We ran r2SCAN meta-GGA on NaRh2O4H in P21/m (nonmagnetic calculation) and found that its calculated band gap is 1.60 eV.
When Cu4MnSb2 in R-3m is calculated with r²SCAN+rVV10, the calculated band gap is 0.00 eV.
When ScAlO3 in C2/c is calculated with DFT (PBE), the volume is 11.5 Å³/atom. As measured, ScAlO3 (Pnma) has a volume of 9.30 Å³/atom (283 K, diffraction).
When BeB2C2 in Cc is calculated with HSE06, on the structure from r²SCAN, the electronic permittivity in HSE06 is 6.91.
We ran HSE06 hybrid DFT on Ni3Mg5Li2O10 in P-1 and found that its net moment is 0.00 μB/atom.
We ran r2SCAN meta-GGA on AgTlSe in Pnma and found that its net moment is 0.00 μB/atom.
We ran DFT (PBE) on Si4B2O11 in P-4m2 and found that its density is 1.27 g/cm³, its energy above competing phases is 31 meV/atom and its cohesive energy is 6.46 eV/atom.
We ran r²SCAN+U on Zn2Ni7O10 in C2/m and found that its volume is 9.5 Å³/atom.